Calculated properties

According to OFR2, Ti4IrZn3 (Pmmm) has a mean density of states in a window of roughly ±0.2 eV centred on EF of 0.860 states/eV per atom. According to HSEsol, Ti4InN2S (P-6m2) (+2.4% equibiaxial strain in (11-20)) has a mean density of states in a window of roughly ±0.2 eV centred on EF of 0.391 states/eV per atom, a strain energy Es of 17.66 meV per atom and an average in-plane stress (σxx + σyy)/2 (tensile > 0) of 8.662 GPa. At the DFT-PBEsol level, full-Heusler ZrCo2Ga shows a mean density of states in a window of roughly ±0.2 eV centred on EF of 0.477 states/eV per atom, a mean carrier speed at the Fermi energy of 2.960 10⁵ m/s, a spin polarization near the Fermi level of 60.74 %, a maximum local spin moment of 0.560 Bohr magnetons, a magnetocrystalline anisotropy energy (positive for an easy axis) of 0.000 meV per atom and a MCA energy density (+ easy axis, − easy plane) of 0.000 MJ/m³. At the DFT-PBEsol level, Mn6GaGe (P4/mmm) (+2% biaxial strain parallel to (100), zero out-of-plane strain) shows a mean density of states in a window of roughly ±0.2 eV centred on EF of 0.896 states/eV per atom, a spin polarization near the Fermi level of -8.93 %, a maximum local spin moment of 2.953 Bohr magnetons, a strain energy Es of 9.377 meV per atom and an average in-plane stress (σxx + σyy)/2 (tensile > 0) of 6.067 GPa. According to DFT-PBEsol, Ta5Nb4 (I4/mmm) (uniaxial strain ε = -1.5% along [001]) has a mean density of states in a window of roughly ±0.2 eV centred on EF of 1.351 states/eV per atom, a strain energy Es of 1.961 meV per atom and a uniaxial stress σ (positive in tension) of -2.346 GPa. At the LAK level, Sc3CoAg2 (P4/mmm) shows a mean density of states in a window of roughly ±0.2 eV centred on EF of 0.557 states/eV per atom, a spin polarization near the Fermi level of 15.08 % and a maximum local spin moment of 1.448 Bohr magnetons. At the DFT-r2SCAN level, Cr4NiGaC2 (P-6m2) (-0.75% uniaxial strain along [11-20]) shows a mean density of states in a window of roughly ±0.2 eV centred on EF of 0.957 states/eV per atom, a strain energy Es of 0.649 meV per atom and a uniaxial stress σ (positive in tension) of -2.477 GPa. According to optB88-vdW, Ni3S (C2/m) (external pressure of 15 GPa) has a mean density of states in a window of roughly ±0.2 eV centred on EF of 0.862 states/eV per atom. At the DFT (LDA) level, PdAuIn2 (P-3m1) shows a mean density of states in a window of roughly ±0.2 eV centred on EF of 0.400 states/eV per atom and a mean carrier speed at the Fermi energy of 9.542 10⁵ m/s. According to DFT-HSE06, Sb4SSe5 (C2/m) (-2.4% equibiaxial strain in (001)) has a mean density of states in a window of roughly ±0.2 eV centred on EF of 0.097 states/eV per atom. According to r2SCAN+rVV10, 1T-chromium ditelluride (P-3m1) (keeping the NbTe2 lattice) has a mean density of states in a window of roughly ±0.2 eV centred on EF of 0.448 states/eV per atom, a mean carrier speed at the Fermi energy of 5.162 10⁵ m/s, a spin polarization near the Fermi level of 41.14 % and a maximum local spin moment of 3.071 Bohr magnetons. According to DFT (LDA), Fe5Pt2 (C2/m) (keeping the Fe5Co2 lattice) has a mean density of states in a window of roughly ±0.2 eV centred on EF of 1.177 states/eV per atom, a spin polarization near the Fermi level of 0.67 % and a maximum local spin moment of 2.295 Bohr magnetons. According to DFT-r2SCAN, B2 iron monoaluminide (uniaxial strain ε = +2% along [110]) has a mean density of states in a window of roughly ±0.2 eV centred on EF of 0.933 states/eV per atom, a mean carrier speed at the Fermi energy of 3.003 10⁵ m/s, a spin polarization near the Fermi level of -80.77 %, a maximum local spin moment of 0.909 Bohr magnetons, a strain energy Es of -0.365 meV per atom and a uniaxial stress σ (positive in tension) of 0.849 GPa. In experiments on unstrained FeAl (Pm-3m), the ordered moment is 0 μB (for Fe). According to MS-PBEl, TiCo2PdSi5 (P3m1) has a mean density of states in a window of roughly ±0.2 eV centred on EF of 0.423 states/eV per atom. At the DFT (LDA) level, CuAl2-type dichromium boride (external pressure of 1.5 GPa) shows a mean density of states in a window of roughly ±0.2 eV centred on EF of 0.851 states/eV per atom. According to DFT-HSE06, SnSiAs2 (I-42d) has a mean density of states in a window of roughly ±0.2 eV centred on EF of 0.045 states/eV per atom. According to DFT-HSE06, 1T-palladium diselenide (+2.4% shear, axes [0001] and [1-100]) has a mean density of states in a window of roughly ±0.2 eV centred on EF of 0.294 states/eV per atom, a mean carrier speed at the Fermi energy of 4.936 10⁵ m/s, a strain energy Es of 0.599 meV per atom and a shear stress σs of 0.469 GPa. According to DFT (LDA), Li2RhGa (F-43m) (+1.2% biaxial strain in the (001) plane) has a mean density of states in a window of roughly ±0.2 eV centred on EF of 0.335 states/eV per atom and a mean carrier speed at the Fermi energy of 7.587 10⁵ m/s. According to DFT-r2SCAN, TiMn2Fe5 (I4/mmm) (-3% equibiaxial strain in (001)) (remark: doubtful) has a mean density of states in a window of roughly ±0.2 eV centred on EF of 0.702 states/eV per atom, a spin polarization near the Fermi level of -36.68 %, a maximum local spin moment of 3.484 Bohr magnetons, a strain energy Es of 19.77 meV per atom and an average in-plane stress (σxx + σyy)/2 (tensile > 0) of -8.937 GPa. At the DFT-PBEsol level, CaZn2As2 (P4/nmm) (keeping the CaCu2As2 lattice) (remark: doubtful) shows a mean density of states in a window of roughly ±0.2 eV centred on EF of 0.562 states/eV per atom. At the LDA (VWN) level, Hf3ZrN4 (Pm-3m) shows a mean density of states in a window of roughly ±0.2 eV centred on EF of 0.314 states/eV per atom. At the rev-vdW-DF2 level, SnCdSSe (Pm) (on the lattice of SnGeSSe) shows a mean density of states in a window of roughly ±0.2 eV centred on EF of 0.070 states/eV per atom. According to DFT-r2SCAN, CaCo2Si2 (I4/mmm) has a mean density of states in a window of roughly ±0.2 eV centred on EF of 0.353 states/eV per atom, an isotropic shear modulus μ (Hill approximation) of 90.82 GPa, a Young's modulus (Voigt–Reuss–Hill average) of 217.5 GPa, an elastic stiffness constant C11 of 255.2 GPa, an elastic stiffness constant C12 of 78.97 GPa and an elastic stiffness constant C13 of 65.60 GPa. According to DFT (LDA), CoReAs2 (P63/mmc) has a mean density of states in a window of roughly ±0.2 eV centred on EF of 0.659 states/eV per atom. At the r2SCAN+rVV10 level, Hf6CrSn2 (P-62m) shows a mean density of states in a window of roughly ±0.2 eV centred on EF of 0.790 states/eV per atom. According to rVV10, Nb3CN2 (Immm) has a mean density of states in a window of roughly ±0.2 eV centred on EF of 0.372 states/eV per atom. At the optB88-vdW level, TiTa2S2Se4 (P3m1) shows a mean density of states in a window of roughly ±0.2 eV centred on EF of 0.750 states/eV per atom. At the DFT-r2SCAN level, PdNi2Zn (P4/mmm) (on the lattice of PdNi2Al) shows a mean density of states in a window of roughly ±0.2 eV centred on EF of 0.666 states/eV per atom, a mean carrier speed at the Fermi energy of 3.843 10⁵ m/s, a spin polarization near the Fermi level of -61.81 % and a maximum local spin moment of 0.634 Bohr magnetons. At the DFT-HSE06 level, LiYbAg2Sb2 (P-3m1) (+1.5% equibiaxial strain in (0001)) shows a mean density of states in a window of roughly ±0.2 eV centred on EF of 0.319 states/eV per atom. According to r2SCAN+rVV10, VIr7 (P-6m2) has a mean density of states in a window of roughly ±0.2 eV centred on EF of 0.820 states/eV per atom. At the DFT-PBEsol level, Ba2IrPtSe6 (Fm-3m) (remark: doubtful) shows a mean density of states in a window of roughly ±0.2 eV centred on EF of 1.083 states/eV per atom. According to DFT-r2SCAN, La2Fe2O3S2 (I4/mmm) (without spin polarization) has a mean density of states in a window of roughly ±0.2 eV centred on EF of 0.941 states/eV per atom.